Computed values

Within GGA-PBEsol, monoclinic ordered InP$_{0.2}$As$_{0.6}$Sb$_{0.2}$ [Cm, monoclinic] is found to have an E$_f$ of -0.16 eV per atom.

Within MACE-MPA-0 (machine-learned potential), trigonal HfMo$_2$N$_3$ [P$\bar{3}$m1, trigonal] is found to have an E$_f$ of -0.67 eV per atom.

Within GGA-PBE, monoclinic NbTi$_3$Si$_3$Ge [Pm, monoclinic] is found to have a volume of 15.4 Å^3/atom.

Within GGA-PBEsol, PbFCl-type BaFCl (remark: without LO-TO splitting) is found to have a highest phonon wavenumber at q = 0 (without LO–TO splitting) of 283 cm^-1.

YNbCoAu [Amm2] (+1.5% uniaxial strain along [001], other dimensions held) was studied in DFT-LDA, where its electronic DOS in a window of about ±0.2 eV centered on the Fermi energy equals 0.535 states/eV per atom and its mean magnitude of the group velocity on the Fermi surface equals 3.415 10⁵ m/s.

orthorhombic chromium vanadate [Cmmm, orthorhombic] was studied in GGA-PBE, where its volume equals 9.8 Å^3/atom. In experiments on CrVO4 (Cmcm), the volume is 11.38 Å³/atom (diffraction).

Ba2LaNbO6 [C2/m] (-2.4% biaxial strain in the (001) plane) was studied in r2SCAN meta-GGA (remark: without LO-TO splitting), where its highest phonon wavenumber at q = 0 (without LO–TO splitting) equals 777 cm^-1.

Within GGA-PBEsol, alpha′-Ag3In [Pm-3m] is found to have a lowest optical-branch frequency at the BZ center (negative for an imaginary mode) of 97.64 cm^-1.

A 2D form of gallium selenide (isotropic in-plane strain of +1.6%) was studied in HSE06@PBE, where its CBM depth below vacuum equals 3.68 eV.

Within DFT-LDA, trigonal ordered WS$_{1.5}$Te$_{0.5}$ [P3m1, trigonal] is found to have a hole effective mass (harmonic mean over directions) of 0.779 m0.

tetragonal Mg$_2$Pb$_3$Se$_5$ [I4/mmm, tetragonal] was studied in GGA-PBE, where its volume equals 26.9 Å^3/atom.

rhombohedral carbon [R$\bar{3}$, rhombohedral] was studied in PBE+D4, where its theoretical direct band gap equals 4.979 eV. In experiments on C (diamond, Fd-3m), the smallest direct gap is 7.35 eV.

Within PET-OMat-S (machine-learned potential), a 2D form of copper tungsten sulfide (isotropic in-plane strain of +1%) is found to have a strain energy E$_s$ of 1.526 meV atom⁻¹ and an avg. in-plane σ$_{2D}$ (tension > 0) of 0.564 N/m.

Re2V2S7Te [P3m1] was studied in DFT-LDA, where its electronic DOS in a window of about ±0.4 eV centered on the Fermi energy equals 0.728 states/eV per atom and its largest local spin magnetic moment μ$_{spin}$ equals 0.021 μ_B.

Zr3GeO8 [I-42m] (+1.6% biaxial strain in the (001) plane, other dimensions held) was studied in DFT-LDA, where its strain energy E$_s$ equals 10.09 meV atom⁻¹ and its average in-plane stress (tensile positive) equals 9.214 GPa.

Within r2SCAN meta-GGA, monoclinic SrBiMnO$_4$ [C2, monoclinic] is found to have a largest local spin magnetic moment μ$_{spin}$ of 3.760 μ_B.